Calculations on monoclinic Pd₂Ni₆Ge₇Si (Pm) ((001)-plane biaxial strain: +0.5%) with PBEsol yield a DOS within ~0.4 eV of EF of 0.300 states/eV per atom, a strain energy per atom of 0.443 meV/atom and a mean biaxial stress (tension positive) of 1.183 GPa.

With MACE-MPA-0 (machine-learned potential), we obtain for monoclinic IrCo₂NiSi₈ (C2/m) a G_VRH of 52.25 GPa, a modulus of elasticity (Hill average) of 142.7 GPa, a Poisson's ratio (Hill) of 0.366, a longitudinal wave speed cL in a polycrystal of 6.421 km/s, a polycrystalline transverse sound velocity of 2.952 km/s and a Debye temperature derived from elastic moduli of 413.9 K.

Calculations on RuSi (P213) (on the lattice of CoSi) with PBEsol yield a calculated band gap of 0.21 eV.

Calculations on stishovite (SiO₂) with r2SCAN+D3(BJ) yield an E − E(P6322) of 71.96 meV/atom.

With PBEsol, we obtain for trigonal B₃NP₂ (P3m1) a polycrystalline transverse sound velocity of 7.058 km/s and a Debye temperature derived from elastic moduli of 1086 K.

Calculations on orthorhombic CdSnZn₂O₄ (Imm2) with PBE+D3(BJ) yield a maximum first-shell bond length around oxygen of 2.256 Å.

With rSCAN, we obtain for Sr2ZrSnO6 (I4/m) a calculated minimum direct band gap of 4.729 eV.

With PBEsol+D3, we obtain for MgZnGeO4 (I212121) (remark: doubtful: it includes the strain energy of another functional's geometry) a formation energy per atom of -1.95 eV/atom.

With HSE06, we obtain for orthorhombic ordered Sn₀.₂₅Ge₀.₇₅O₂ (Immm) a calculated minimum direct band gap of 2.651 eV.

Calculations on Fe7PtMnNi5 (P4mm) with PBEsol (remark: doubtful) yield a net spin moment of 1.35 μB/atom.

Calculations on hexagonal MoVS₂Se₂ (P-6m2) with PBE+D3(BJ) yield an average volume per atom of 18.2 Å³ per atom.

With PBEsol, we obtain for B1 PbSe an average volume per atom of 28.4 Å³ per atom. In the lab, PbSe (Fm-3m) shows a volume of 28.67 Å³/atom (298 K, diffraction).

Calculations on MgZnO2 (P3m1) (-3% uniaxial strain along [0001], other dimensions held) with SevenNet-l3i5 (machine-learned potential) (remark: without LO-TO splitting) yield an ω_max(Γ) of 536 1/cm.

With PET-MAD-S 1.6 (machine-learned potential), we obtain for NbZrSi2O8 (Amm2) (at 1.5 GPa) an average volume per atom of 10.9 Å³ per atom.

Calculations on Li3Te4TaO12 (P1) (-2.25% biaxial strain in the (001) plane, other dimensions held) with HSE06@PBE yield a calculated band gap of 4.19 eV.

With r2SCAN, we obtain for rhombohedral MgCdSn₂O₆ (R3) (uniaxial strain ε = +1.5% along [0001]) an a of 5.378 Å, a lattice parameter c of 14.65 Å, a theoretical density of 6.384 g/cm^3, a mean nearest-neighbour (NN) spacing of 2.071 Å, a minimum distance from O to its nearest neighbors of 2.043 Å and a maximum first-shell bond length around oxygen of 2.215 Å.

With PBEsol, we obtain for rhombohedral MgZnHf₂O₆ (R3) ((11-20)-plane biaxial strain: +0.5%) an average volume per atom of 11.4 Å³ per atom.

Calculations on orthorhombic RuAsP (Pmn2₁) with PBE (remark: doubtful) yield a hole effective mass mh* harmonically averaged over directions of 0.315 mₑ.

With PBEsol, we obtain for a sheet of CrFeBr₆ (strained +1.6% along both in-plane axes) (remark: not the ground state) an IP of 6.36 eV.

With TPSS, we obtain for cubic YTiO₃ (Pm-3m) a formation energy per atom of -3.07 eV/atom.

With PET-MAD-S 1.6 (machine-learned potential), we obtain for MgCdC12 (P6/mmm) (at 10 GPa) an average volume per atom of 10.3 Å³ per atom.

With PBEsol, we obtain for rhombohedral Mn₅NiO₈ (R-3m) (remark: not the ground state; doubtful: the cells may be in different spin or electronic states, so their differences needn't come from the stated change) an average volume per atom of 10.1 Å³ per atom.

Calculations on monoclinic HfTaNb₂N₄ (C2/m) (uniaxial strain ε = -1% along [100]) with PBE yield a maximum first-shell bond length around nitrogen of 2.382 Å and an average transverse strain of 0.352 %.

With SCAN, we obtain for hexagonal RbF (P6₃/mmc) an average volume per atom of 27.3 Å³ per atom. Measurements on RbF (Fm-3m) find a volume of 22.43 Å³/atom (diffraction).